- orthorhombic Zn4In2As3I5 (space group Pmm2): DFT-r2SCAN atomic volume 31.6 Å³/atom
- triclinic Al32O47 (space group P1): DFT-r2SCAN atomic volume 8.6 Å³/atom
- triclinic In3Ga4AlSe12S8 (space group P1): r2SCAN+rVV10 atomic volume 24.6 Å³/atom
- MgHg3S4 (space group I-42m): r2SCAN+rVV10 atomic volume 24.8 Å³/atom
- cubic BeCo2S4 (space group Fd-3m): DFT-r2SCAN atomic volume 14.4 Å³/atom
- rhombohedral Ca2TeIBr (space group R3m): r2SCAN+rVV10 atomic volume 34.6 Å³/atom
- rhombohedral Mg3WO6 (space group R3): r2SCAN+U atomic volume 10.5 Å³/atom
- triclinic CaCu2SnGeTe4 (space group P1): r2SCAN+rVV10 atomic volume 27.7 Å³/atom
- tetragonal K2Au (space group I4/mcm): DFT-r2SCAN atomic volume 40.5 Å³/atom
- rhombohedral PtAlO2 (space group R-3m): DFT-r2SCAN atomic volume 10.4 Å³/atom
- rhombohedral BaCaPH (space group R3m): r2SCAN+rVV10 atomic volume 26.4 Å³/atom
- orthorhombic metallic silver (space group Cmcm): DFT-r2SCAN atomic volume 17.5 Å³/atom [experimental value: Ag (Fm-3m): volume = 16.87 Å³/atom (diffraction)]